Computed values

Al1 Ga3 In2 N6 [P31m] / PBEsol+D3 / atomic volume 12.5 Å³/atom
Fe2 Pd3 Pt3 [Fmm2] / GGA-PBE / atomic volume 14.8 Å³/atom
PbCd4S5 [C2/m] / WC / atomic volume 21.0 Å³/atom
Ga1 Ge1 Mn1 [P4/nmm] / GGA-PBE / atomic volume 15.2 Å³/atom
Cd2HgZn2S5 [R3m] / Stillinger-Weber (force field) / atomic volume 22.7 Å³/atom
Al1 In1 N2 [Cm] / PET-OMat-S (machine-learned potential) / atomic volume 13.1 Å³/atom
O4 W1 Zr1 [Pc] / r²SCAN / atomic volume 11.1 Å³/atom
O8 Ti3 Zr1 [Amm2] / GGA-PBEsol / atomic volume 10.8 Å³/atom
Cd1 O3 Ti1 [R3c] / PBE+U / atomic volume 11.7 Å³/atom [observed: Cd1 O3 Ti1 (Pna21): volume 11.03 Å³/atom (diffraction)]
Ba1 F2 I2 Sr1 [Imma] / PET-MAD-S 1.6 (machine-learned potential) (remark: doubtful: it relaxed to a cell whose proportions differ from the given one's by over 8%) / atomic volume 28.2 Å³/atom
Sn3Si [I-42d] / PET-OMAD-S (machine-learned potential) / atomic volume 24.0 Å³/atom
wurtzite AlAs [P63mc] / SevenNet-0+D3(BJ) (machine-learned potential) / atomic volume 22.8 Å³/atom [observed: AlAs (F-43m): volume 22.67 Å³/atom (diffraction)]
half-Heusler MgCuBi [F-43m] / PET-MAD-S 1.6 (machine-learned potential) / atomic volume 21.4 Å³/atom
orthorhombic PtSi [Pnma] / GGA-PBEsol / atomic volume 14.9 Å³/atom [observed: volume 14.79 Å³/atom (diffraction)]
Al1 Ga1 O6 Sc2 [Cm] / GGA-PBE / atomic volume 11.3 Å³/atom
As2 Ga1 In2 N1 [Imm2] / PET-OMAD-S (machine-learned potential) / atomic volume 21.4 Å³/atom
As1 Au1 Sr1 [P6_3/mmc] / MACE-MPA-0 (machine-learned potential) / atomic volume 25.4 Å³/atom
Be2 Cd1 Se1 Te3 Zn1 [Cm] / PET-OMat-S (machine-learned potential) / atomic volume 25.8 Å³/atom
In1 N3 Sc2 [I4/mmm] / PET-OMat-S+D3(BJ) (machine-learned potential) / atomic volume 11.7 Å³/atom
B1 O4 Sb1 [I-4] / MACE-MPA-0 (machine-learned potential) / atomic volume 13.6 Å³/atom
Ge1 Si1 Ti1 [Fdd2] / SevenNet-0 (machine-learned potential) / atomic volume 15.1 Å³/atom
Ge1 Hf1 O4 [Cmmm] / PET-OMat-S (machine-learned potential) / atomic volume 11.3 Å³/atom [observed: Ge1 Hf1 O4 (I41/a): volume 10.34 Å³/atom (diffraction)]
Ir1 O4 Rh1 [Cmmm] / GGA-PBE / atomic volume 10.8 Å³/atom
HfSeTe [P3m1] / PBE+D3(BJ) / atomic volume 26.4 Å³/atom